Relaxed structures from a DFT study of Si on O's site in LiNbO3 (R3c)

They can include metastable forms and reference structures, such as a clean host or a free molecule. Learned potentials proposed many of the starting structures, and made any amorphous part.

A periodic cell (Li16Nb16O47Si, charge -1, atomic moments summing to 0.9 μB), relaxed in r2SCAN with forces of up to 0.21 eV/Å left:
80
Lattice="-5.1376 -8.8986 0 -10.2753 0 0 -5.1376 -2.9662 -9.2559" pbc="T T T"
Li -10.24 -11.795 -9.246
Li -17.947 -7.407 -9.203
Li -10.332 -2.992 -9.238
Nb -12.92 -10.533 -8.717
Nb -17.899 -10.369 -8.574
Nb -10.25 -5.951 -8.552
Nb -15.445 -5.871 -8.536
Li -10.195 -8.911 -8.321
O -9.332 -10.579 -7.787
O -14.558 -10.561 -7.665
O -14.424 -7.348 -7.671
O -11.841 -2.868 -7.667
O -6.745 -2.824 -7.686
O -17.278 -8.821 -7.614
O -9.278 -7.343 -7.621
O -11.941 -6.13 -7.567
O -6.797 -6.082 -7.622
O -14.742 -4.395 -7.598
O -9.591 -4.412 -7.604
O -12.072 -9.017 -7.457
Li -15.43 -8.928 -6.925
Li -12.843 -4.367 -6.897
Li -7.682 -4.441 -6.882
Nb -13.013 -7.308 -6.304
Nb -10.244 -2.957 -6.262
Nb -5.129 -2.83 -6.258
Nb -7.752 -7.456 -6.2
Si -11.286 -9.543 -6.033
O -11.252 -7.923 -5.41
O -16.11 -10.322 -5.325
O -13.819 -8.783 -5.312
O -16.276 -7.578 -5.327
O -13.594 -5.863 -5.286
O -8.403 -5.858 -5.345
O -11.261 -4.321 -5.324
O -6.186 -4.21 -5.263
O -13.658 -3.116 -5.298
O -8.624 -3.128 -5.31
O -8.564 -8.726 -5.119
Li -5.211 -5.862 -4.673
Li -12.82 -1.501 -4.63
Li -10.253 -5.896 -4.548
Li -7.899 -1.563 -4.379
Nb -15.434 -8.904 -3.966
Nb -7.673 -4.452 -3.956
Nb -12.838 -4.379 -3.979
Nb -10.209 -8.996 -3.747
O -9.6 -7.273 -3.065
O -11.858 -5.8 -3.062
O -6.81 -9.068 -2.975
O -14.716 -7.393 -2.985
O -6.714 -5.829 -3.028
O -9.393 -4.583 -3.029
O -4.25 -4.588 -3.009
O -12.097 -2.91 -2.954
O -7.052 -2.9 -2.992
O -4.147 -1.545 -2.995
O -9.291 -1.353 -3.003
O -11.94 -9.093 -2.919
Li -7.722 -7.394 -2.393
Li -12.794 -7.42 -2.334
Li -10.224 -2.968 -2.3
Li -5.196 -3.017 -2.253
Nb -10.269 -5.872 -1.661
Nb -5.079 -5.93 -1.739
Nb -7.722 -1.475 -1.572
Nb -2.51 -1.548 -1.643
O -8.474 -8.877 -0.767
O -13.527 -8.83 -0.72
O -11.268 -7.265 -0.736
O -13.772 -6.075 -0.656
O -8.608 -6.069 -0.708
O -10.974 -4.362 -0.702
O -8.706 -2.848 -0.673
O -6.043 -1.703 -0.66
O -11.148 -1.623 -0.665
O -6.129 -7.207 -0.647
O -5.797 -4.445 -0.607
O -3.533 -2.825 -0.62
Li -7.711 -4.431 -0.111

A periodic cell (Li38Nb38O113Si, charge -1, atomic moments summing to 0.9 μB), relaxed in r2SCAN:
190
Lattice="7.7065 10.3818 4.6279 12.8441 -1.4831 -4.6279 -5.1376 11.8649 -4.6279" pbc="T T T"
O 8.652 11.635 -7.803
O 6.099 10.517 -7.696
O 8.36 8.97 -7.616
Li 5.167 8.92 -6.9
Li 10.257 8.932 -6.916
Nb 10.272 5.969 -6.256
Nb 2.576 10.407 -6.261
Nb 7.699 10.532 -6.265
Nb 10.236 14.775 -6.217
Si 6.679 12.713 -6.065
O 6.702 14.336 -5.454
O 9.267 4.578 -5.385
O 6.803 5.773 -5.368
O 4.443 7.461 -5.361
O 9.583 7.477 -5.354
O 1.548 9.023 -5.388
O 11.875 9.003 -5.361
O -0.894 10.215 -5.356
O 1.867 11.932 -5.363
O 12.177 11.904 -5.356
O 4.112 13.472 -5.381
O 11.983 14.632 -5.381
O 9.58 16.367 -5.39
O 11.852 17.882 -5.381
O 12.168 2.968 -5.26
O 11.93 5.74 -5.348
O 6.643 9.11 -5.307
O 4.186 10.193 -5.317
O 9.448 10.238 -5.294
O 9.4 13.52 -5.146
Li 10.259 3.002 -4.778
Li 7.689 7.508 -4.672
Li 12.837 16.296 -4.651
Li 2.569 7.449 -4.629
Li 12.821 7.407 -4.599
Li 0.024 11.843 -4.615
Li 10.315 11.848 -4.609
Li 7.727 16.278 -4.604
Li 4.925 11.78 -4.409
Nb 10.203 -0.172 -4.111
Nb 12.855 4.427 -3.959
Nb 7.661 4.521 -4.02
Nb 0.015 8.886 -3.953
Nb 10.238 8.983 -3.968
Nb -2.492 13.344 -3.959
Nb 10.248 17.814 -3.966
Nb 5.194 8.886 -3.934
Nb 2.562 13.36 -3.925
Nb 12.824 13.361 -3.94
Nb 15.418 17.845 -3.899
Nb 7.741 13.224 -3.79
Li 12.895 1.455 -3.734
O 8.545 -0.208 -3.068
O 13.85 3.05 -3.05
O 3.545 3.078 -3.058
O 8.678 3.055 -3.106
O 6.025 4.268 -3.073
O 0.99 7.525 -3.059
O 11.3 7.564 -3.062
O -1.676 8.717 -3.054
O 3.456 8.697 -3.054
O 0.692 10.43 -3.057
O 13.846 11.99 -3.066
O 0.886 13.183 -3.052
O 3.252 14.899 -3.052
O 8.341 14.949 -3.091
O 13.532 14.888 -3.056
O 6.105 16.423 -3.064
O 11.26 16.426 -3.059
O 16.405 16.443 -3.052
O 8.59 17.628 -3.068
O 10.959 19.321 -3.057
O 5.826 1.533 -3.048
O 11.168 4.242 -3.004
O 3.258 5.973 -3.047
O 8.415 5.955 -3.041
O 13.516 5.974 -3.043
O 6.147 7.503 -3.043
O 8.606 8.695 -3.038
O 13.758 8.72 -3.033
O 5.791 10.441 -3.013
O 11.015 10.439 -2.993
O 16.099 10.432 -3.041
O 8.68 11.821 -3.004
O -1.553 11.969 -3.047
O 3.541 11.999 -3.032
O 11.168 13.155 -3.032
O 16.308 13.189 -3.032
O -1.86 14.897 -3.036
O 1.005 16.428 -3.05
O 3.471 17.637 -3.024
O 13.728 17.63 -3.043
O 11.02 1.359 -2.853
O 6.011 13.161 -2.924
Li 10.241 14.825 -2.367
Li 15.411 14.841 -2.355
Li 7.693 1.422 -2.337
Li 5.135 5.935 -2.304
Li 15.38 5.905 -2.304
Li 0.018 5.962 -2.306
Li 10.316 6.013 -2.348
Li 7.673 10.303 -2.275
Li 2.585 10.364 -2.323
Li 12.874 10.371 -2.317
Li -0.003 14.843 -2.286
Li 5.128 14.829 -2.313
Li 7.731 19.263 -2.284
Nb 10.063 3.084 -1.716
Nb 18.004 7.33 -1.68
Nb 12.794 7.402 -1.652
Nb 12.792 16.33 -1.663
Nb 5.158 2.967 -1.644
Nb 2.589 7.437 -1.637
Nb 7.716 7.383 -1.609
Nb 0.012 11.845 -1.612
Nb 10.309 11.828 -1.59
Nb 5.141 11.883 -1.563
Nb 15.395 11.865 -1.624
Nb 2.556 16.321 -1.598
Nb 7.717 16.291 -1.638
Nb 5.143 20.757 -1.611
O 1.91 0.065 -0.778
O 4.159 1.594 -0.77
O 14.506 7.214 -0.752
O 17.236 8.896 -0.795
O 9.578 13.39 -0.76
O 14.703 13.406 -0.75
O 9.395 16.138 -0.762
O 7.015 17.852 -0.751
O 1.636 2.804 -0.703
O 6.809 2.815 -0.736
O 4.452 4.501 -0.746
O 9.531 4.529 -0.69
O 6.731 6.021 -0.739
O 11.829 6.026 -0.745
O 1.568 6.064 -0.747
O 4.26 7.225 -0.741
O 9.396 7.237 -0.73
O 1.874 8.945 -0.73
O 7.018 8.929 -0.742
O 12.165 8.952 -0.727
O 4.136 10.482 -0.729
O 9.31 10.486 -0.684
O 14.414 10.496 -0.742
O 19.545 10.596 -0.655
O 1.689 11.679 -0.734
O 6.814 11.667 -0.689
O 11.973 11.702 -0.709
O 17.067 11.717 -0.715
O 4.409 13.398 -0.689
O 1.596 14.944 -0.727
O 6.707 14.95 -0.739
O 11.86 14.942 -0.748
O 4.255 16.14 -0.733
O 1.881 17.855 -0.73
O 4.137 19.414 -0.709
O 1.671 20.593 -0.729
Li 7.699 13.35 -0.074
Li 0.036 0.036 -0.013
Li 2.573 4.463 0
Li 5.129 8.89 -0.033
Li 10.293 8.891 0.008
Li 15.342 8.859 -0.016
Li 2.544 13.34 0.02
Li 12.846 13.336 -0.001
Li 5.142 17.808 0
Li 7.665 4.464 0.083
Nb 5.111 5.901 0.69
Nb 10.285 5.956 0.728
Nb 7.719 10.323 0.699
Nb 2.576 10.367 0.699
Nb 12.842 10.358 0.702
Nb 10.293 14.832 0.666
Nb 5.122 14.858 0.694
O 8.589 14.678 1.539
O 3.474 5.768 1.575
O 5.853 7.448 1.565
O 10.997 7.477 1.589
O 3.562 8.981 1.555
O 8.711 8.961 1.575
O 13.81 8.991 1.57
O 6.027 10.183 1.583
O 11.162 10.2 1.568
O 8.39 11.848 1.637
O 6.117 13.457 1.558
O 5.837 16.363 1.594
Li 5.138 11.854 2.214
Li 7.726 7.39 2.342
Li 10.296 11.831 2.307
Nb 7.742 13.357 2.866

A periodic cell (Li16Nb16O47Si, charge +1, atomic moments summing to 0.8 μB), relaxed in r2SCAN with forces of up to 0.19 eV/Å left:
80
Lattice="-5.1376 -8.8986 0 -10.2753 0 0 -5.1376 -2.9662 -9.2559" pbc="T T T"
Li -17.97 -7.435 -9.199
Li -10.336 -2.987 -9.228
Nb -12.941 -10.512 -8.652
Nb -17.894 -10.385 -8.587
Nb -15.469 -5.895 -8.538
Nb -10.271 -5.913 -8.506
Li -10.137 -8.898 -8.357
O -9.336 -10.582 -7.8
O -14.554 -10.56 -7.667
O -14.406 -7.346 -7.66
O -11.821 -2.871 -7.671
O -6.743 -2.804 -7.653
O -17.312 -8.831 -7.614
O -9.284 -7.322 -7.647
O -11.941 -6.162 -7.593
O -6.798 -6.1 -7.596
O -14.725 -4.403 -7.622
O -9.571 -4.396 -7.629
O -12.001 -9.038 -7.467
Li -15.459 -8.928 -6.927
Li -12.824 -4.392 -6.91
Li -7.689 -4.442 -6.874
Nb -13.039 -7.326 -6.262
Nb -5.086 -2.918 -6.297
Nb -7.768 -7.475 -6.191
Nb -10.295 -2.965 -6.209
Si -11.162 -9.483 -6.063
O -11.204 -7.897 -5.441
O -11.269 -4.358 -5.354
O -16.102 -10.317 -5.328
O -13.814 -8.809 -5.329
O -16.317 -7.603 -5.325
O -13.592 -5.863 -5.291
O -8.406 -5.877 -5.337
O -6.182 -4.213 -5.281
O -13.656 -3.123 -5.307
O -8.633 -3.124 -5.321
O -8.681 -8.773 -5.175
Li -5.223 -5.874 -4.658
Li -10.256 -5.904 -4.555
Li -12.837 -1.494 -4.63
Li -7.925 -1.547 -4.388
Nb -7.685 -4.44 -3.963
Nb -15.453 -8.884 -3.912
Nb -12.841 -4.37 -3.917
Nb -10.203 -8.942 -3.656
O -11.848 -5.785 -3.06
O -11.952 -9.086 -2.97
O -6.822 -9.066 -2.986
O -14.705 -7.353 -3.039
O -9.557 -7.254 -3.023
O -6.709 -5.812 -3.042
O -9.388 -4.58 -3.022
O -4.243 -4.59 -3.02
O -12.087 -2.883 -2.988
O -7.061 -2.88 -3.012
O -4.146 -1.53 -2.982
O -9.305 -1.338 -2.998
Li -12.81 -7.399 -2.325
Li -7.689 -7.373 -2.347
Li -10.227 -2.954 -2.304
Li -5.206 -3.018 -2.269
Nb -5.126 -5.93 -1.71
Nb -10.24 -5.854 -1.631
Nb -2.554 -1.557 -1.594
Nb -7.721 -1.502 -1.566
O -8.442 -8.872 -0.743
O -13.506 -8.83 -0.741
O -11.259 -7.253 -0.741
O -6.128 -7.236 -0.692
O -13.794 -6.09 -0.667
O -8.59 -6.054 -0.674
O -10.983 -4.356 -0.686
O -8.711 -2.846 -0.678
O -6.032 -1.708 -0.668
O -11.17 -1.635 -0.659
O -5.785 -4.449 -0.643
O -3.53 -2.86 -0.65
Li -7.698 -4.411 -0.089
Li -15.369 -8.838 -0.031
